Calculated properties

DFT (LDA) gives Zn2OCl2 [Fddd] a computed band gap of 2.38 eV. DFT-HSE06 predicts that Ir5MoSi4 [P4/mmm] has a computed band gap of 0.00 eV. GW (G₀W₀@PBEsol) gives Sr2ScIn3O8 [R-3m] a computed band gap of 3.49 eV. revM06 predicts that SnGa4S7 [Pc] has a computed band gap of 4.92 eV. Experimentally, SnGa4S7 (Pc) has a band gap of 3.1 eV. DFT-HSE06 gives Sn2AuPt9 [P4/mmm] (+3% biaxial strain in the (001) plane, other dimensions held) a computed band gap of 0.00 eV. rVV10 gives LiTlO [C2/m] a computed band gap of 0.85 eV. DFT (LDA) predicts that Ni3CoSe4 [P-43m] (-0.5% biaxial strain in the (110) plane) has a computed band gap of 0.00 eV. DFT-PBEsol gives BiY4Sb3 [Cmmm] a computed band gap of 0.00 eV.